NdNi2B2C (I4/mmm): theory against experiment

Lattice constant a
- experiment: 3.686 Å (298 K)
- experiment: 3.678 Å (neutron powder diffraction)
- calculated, DFT-PBEsol: 3.588 Å

Lattice constant c
- experiment: 10.097 Å (diffraction)
- experiment: 10.081 Å (298 K)
- calculated, DFT-PBEsol: 10.11 Å